{"compound": "LiNi2", "space_group": "Imma, #74", "method": "HSE", "magnetic moment [μB per atom]": 0.44}
{"compound": "CoAu2In2", "space_group": "P-3m1, #164", "method": "LDA (VWN)", "magnetic moment [μB per atom]": 0.33}
{"compound": "MnGeO2", "space_group": "P4/nmm, #129", "method": "rev-vdW-DF2", "magnetic moment [μB per atom]": 0.99}
{"compound": "CoPd2", "space_group": "Immm, #71", "system": "++−− spin pattern", "method": "GGA-PBEsol", "magnetic moment [μB per atom]": 0.00}
{"compound": "LaCo", "space_group": "P63/mmc, #194", "system": "(0001) biaxial strain, ε = +0.5%", "method": "GGA-PBEsol", "remark": "doubtful", "magnetic moment [μB per atom]": 0.27}
{"compound": "MnFe5CoGe", "space_group": "P2/m, #10", "method": "BEEF-vdW", "magnetic moment [μB per atom]": 1.94}
{"compound": "CrB-type manganese monoboride", "system": "biaxially strained by +3% in the (001) plane, cell otherwise fixed", "method": "HISS", "magnetic moment [μB per atom]": 1.45, "measured": "unstrained MnB (Cmcm): saturation moment per atom 0.77 μB (10 K, vibrating-sample magnetometry)"}
{"compound": "CrGa", "space_group": "Fd-3m, #227", "method": "mBEEF", "magnetic moment [μB per atom]": 0.00}
{"compound": "PtPdCo6Si4", "space_group": "Pm, #6", "method": "HSE", "magnetic moment [μB per atom]": 0.62}
{"compound": "Li6TiFe5O12", "space_group": "C2", "method": "r²SCAN", "magnetic moment [μB per atom]": 0.24}
{"compound": "Mn3CoRuGe3", "space_group": "P6322, #182", "method": "GGA-PBEsol", "magnetic moment [μB per atom]": 1.18}
{"compound": "MnPtCu2", "space_group": "P4/mmm, #123", "system": "pressure: 7.5 GPa", "method": "HSE", "magnetic moment [μB per atom]": 1.18}
{"compound": "Pd5Ni", "space_group": "C2/m, #12", "system": "with the lattice vectors of Pd5Au", "method": "r²SCAN", "magnetic moment [μB per atom]": 0.48}
{"compound": "Co3Pt2PdNi2", "space_group": "Pmmm", "system": "+2.4% uniaxial strain along [001], other dimensions held", "method": "GGA-PBEsol", "magnetic moment [μB per atom]": 1.03}
{"compound": "Ni3Au", "space_group": "P63/mmc, #194", "method": "HSEsol", "magnetic moment [μB per atom]": 0.72, "measured": "Ni0.75Au0.25 (alloy, Fm-3m): saturation moment per atom 0.32 μB (quenched solid solution, from saturation magnetisation extrapolated to 0 K)"}
{"compound": "L10 PtFe", "space_group": "P4/mmm, #123", "method": "OFR2", "remark": "not the ground state", "magnetic moment [μB per atom]": 0.00, "measured": "net moment 1.7 μB/atom"}